Computed values

Compound & Space group & Functional & Remark & Result & experiment \\
\hline
Ag1 Ga1 Se4 Sn1 & I$\bar{4}$ & r2SCAN meta-GGA & - & average volume per atom 27.5 Å³ per atom & - \\
zinc aluminate spinel & - & Boltzmann equation in r2SCAN & - & Wigner coherence term as a fraction of the total lattice thermal conductivity at 300 K (r2SCAN, Boltzmann transport) 3.32 %; ratio of maximum to minimum directional lattice thermal conductivity at 300 K from the Boltzmann transport equation with the r2SCAN functional 1.00; κ$_{lat}$ along the lowest-conductivity axis (T = 300 K, BTE, r²SCAN) 29.18 W/m·K; mean relative spectral width of the phonon modes at 300 K from Boltzmann transport theory at the r²SCAN level 0.80 %; orientationally averaged κ$_{lat}$ at 300 K from r2SCAN 29.2 W/m·K & thermal conductivity 27.3 W/(m K) (ceramic, 97.0% dense, xenon flash) \\
O9 Pr1 Ta3 & P2$_{1}$/m & HSE06 hybrid DFT & 4f levels left out & computed E$_{g}$ 4.77 eV & - \\
Al2 B2 Ba1 O7 & R32 & r2SCAN0 & - & computed E$_{g}$ 7.45 eV & optical gap 6.19 eV \\